Calculated properties

DFT (r2SCAN) predicts that CsScO2 (space group Pbca) has a calculated lowest direct bandgap of 4.63 eV.
hybrid DFT (HSE06) gives InMo(PO4)3 (space group R-3) a calculated lowest direct bandgap of 3.04 eV.
HSE06+D3 gives marshite (CuI) a calculated lowest direct bandgap of 2.74 eV, a calculated Eg (with SOC) of 2.51 eV, a crystal density of 5.96 g/cm^3 and a decomposition energy (negative if stable) of -55 meV per atom. Measurements on it find a band gap of 2.95 eV (298 K), a band gap of 3.06 eV (sphalerite, 298 K) and a density of 5.62 g/cm³ (cubic).
hybrid DFT (HSE06) gives TiSnO3 (space group R-3) a calculated lowest direct bandgap of 3.06 eV, a calculated Eg (with SOC) of 2.57 eV, a crystal density of 4.11 g/cm^3 and a decomposition energy (negative if stable) of 7 meV per atom. In experiments on it, the band gap is 1.82 eV (powder, diffuse reflectance).
hybrid DFT (HSE06) gives CsTb5S8 (space group C2/m) (remark: 4f levels left out) a calculated lowest direct bandgap of 3.10 eV and a calculated Eg (with SOC) of 2.94 eV.
hybrid DFT (HSE06) predicts that CNAS (Ca3Al3NbSi2O14) has a calculated lowest direct bandgap of 5.78 eV, a crystal density of 3.49 g/cm^3 and a decomposition energy (negative if stable) of 4 meV per atom.
PBE0 predicts that BaCaSiO4 (space group P212121, no. 19) has a calculated lowest direct bandgap of 7.51 eV, a crystal density of 4.56 g/cm^3 and a decomposition energy (negative if stable) of 26 meV per atom.
hybrid DFT (HSE06) gives Zn3Al4O9 (space group C2/c) a calculated lowest direct bandgap of 5.28 eV, a crystal density of 5.03 g/cm^3 and a decomposition energy (negative if stable) of 219 meV per atom.
hybrid DFT (HSE06) gives Be2SiO4 (space group I-42d) a calculated lowest direct bandgap of 8.12 eV. Experimentally, Be2SiO4 (R-3) has a band gap of 8.5 eV (single crystal, 300 K, estimate from VUV reflection and luminescence excitation spectra).
hybrid DFT (HSE06) predicts that RbSi5P3 (space group Pmmn, no. 59) has a calculated lowest direct bandgap of 0.91 eV.
hybrid DFT (HSE06) predicts that K2MgSnS4 (space group I-42m, no. 121) has a calculated lowest direct bandgap of 3.65 eV.
hybrid DFT (HSE06) gives CsIr(SO4)2 (space group C2/m) a calculated lowest direct bandgap of 3.74 eV and a crystal density of 4.64 g/cm^3.
hybrid DFT (HSE06) predicts that chalcopyrite CdSiAs2 (space group I-42d) has a calculated lowest direct bandgap of 1.44 eV. When CdSiAs2 (I-42d) is measured, the band gap is 1.55 eV (chalcopyrite).
hybrid DFT (HSE06) predicts that Ag2HgGeSe3S (space group Cm, no. 8) has a calculated lowest direct bandgap of 0.83 eV.
hybrid DFT (HSE06) gives InGa3Se5 (space group P1, no. 1) a calculated lowest direct bandgap of 2.71 eV and a calculated Eg (with SOC) of 2.59 eV.
hybrid DFT (HSE06) gives TiO2 (space group Pmmm, no. 47) a calculated lowest direct bandgap of 2.46 eV. In experiments on TiO2 (anatase, I41/amd), the smallest direct gap is 3.5 eV.
r²SCAN0 predicts that Ca2BN2H (space group I4/mmm, no. 139) has a calculated lowest direct bandgap of 4.86 eV, a crystal density of 2.68 g/cm^3 and a decomposition energy (negative if stable) of 292 meV per atom. In experiments on Ca2BN2H (orthorhombic, Pnma), the density is 2.365 g/cm³ (calculated from X-ray cell).
hybrid DFT (HSE06) predicts that LaO(NO3) (space group P-62m, no. 189) has a calculated lowest direct bandgap of 3.43 eV and a calculated Eg (with SOC) of 3.27 eV.
hybrid DFT (HSE06) gives In6MoO12 (space group R-3, no. 148) a calculated lowest direct bandgap of 3.72 eV and a calculated Eg (with SOC) of 3.66 eV.
hybrid DFT (HSE06) gives Cd2CoMnSi2O10 (space group P-1, no. 2) a calculated lowest direct bandgap of 2.00 eV.
hybrid DFT (HSE06) gives SrBi2O2F4 (space group I4/mmm, no. 139) a calculated lowest direct bandgap of 4.56 eV.
hybrid DFT (HSE06) gives SrLu2Se4 (space group Pnma, no. 62) a calculated lowest direct bandgap of 2.17 eV and a calculated Eg (with SOC) of 2.07 eV.
r²SCAN+U predicts that MgCoO2 (space group P4/m) has a calculated lowest direct bandgap of 3.07 eV.
hybrid DFT (HSE06) gives Li2MgSiTe4 (space group I-42m, no. 121) a calculated lowest direct bandgap of 2.31 eV and a calculated Eg (with SOC) of 2.02 eV.
hybrid DFT (HSE06) gives SnGeTeSe (space group Pmc21, no. 26) a calculated lowest direct bandgap of 0.82 eV.
hybrid DFT (HSE06) gives SrTiF6 (space group Fm-3m) a calculated lowest direct bandgap of 7.16 eV.
hybrid DFT (HSE06) gives Rb3BaSrTaO6 (space group C2, no. 5) a calculated lowest direct bandgap of 4.42 eV and a calculated Eg (with SOC) of 4.41 eV.
hybrid DFT (HSE06) gives Ba2LaSF5 (space group P4/nmm) a calculated lowest direct bandgap of 3.00 eV.
hybrid DFT (HSE06) gives Th2SnO5 (space group P21/m, no. 11) a calculated lowest direct bandgap of 2.70 eV.
DFT (r2SCAN) gives AlTeAt (space group Pnma, no. 62) a calculated lowest direct bandgap of 2.03 eV.
hybrid DFT (HSE06) gives Cs3B11CH2 (space group I4mm) a calculated lowest direct bandgap of 0.52 eV.
hybrid DFT (HSE06) gives BiAsO4 (space group P21/c) a calculated lowest direct bandgap of 4.93 eV and a calculated Eg (with SOC) of 4.30 eV.